Calculated properties

Q: What does PET-OMAD-S (machine-learned potential) give for In3PAs2 (Imm2, No. 44)?
A: The bulk modulus is 56 GPa.

Q: What does LAK give for Ga3PSb2 (P3m1, No. 156) (remark: doubtful: it includes the strain energy of another functional's geometry)?
A: The ΔEf is -0.3 eV/atom.

Task: estimate the GGA-PBEsol result for LuNbO4 (Cmc21).
Answer: reciprocal of the direction-averaged inverse hole effective mass 1.877 m_e, shear modulus (VRH average) 60.59 GPa, Young's modulus (Voigt–Reuss–Hill average) 151.8 GPa, frequency of the highest optical mode at Γ in the computed cell 886.0 cm-1, Poisson's ratio νH in the Hill approximation 0.252 and longitudinal sound velocity vl (polycrystalline) 5.073 km s⁻¹

Task: estimate the MS-B86bl result for Hf6C2O (P-31m, No. 162).
Answer: average DOS within approximately ±0.4 eV of the Fermi level 0.707 states/eV per atom

Q: What does LMBJ give for TeO2 (C2, No. 5) (-3% (100) biaxial strain)?
A: The calculated minimum direct band gap is 4.253 eV.
Experiment gives unstrained TeO2 (alpha-TeO2 (paratellurite), P41212) a smallest direct gap of 3.79 eV (powder, diffuse reflectance spectroscopy).

Task: estimate the MACE-MPA-0 (machine-learned potential) result for HfZnO3 (R3c, No. 161) (remark: doubtful).
Answer: ΔEf -2.8 eV/atom

Task: estimate the GGA-PBEsol result for SrRb2Se2O8 (R-3m, No. 166).
Answer: shear modulus (VRH average) 17.16 GPa, Young's modulus (Voigt–Reuss–Hill average) 44.78 GPa, C11 60.67 GPa, C12 33.71 GPa, C13 22.03 GPa and C33 67.89 GPa

Q: What does HSE03 give for Mg6InSn (P4/mmm)?
A: The calculated bandgap energy is 0.0 eV.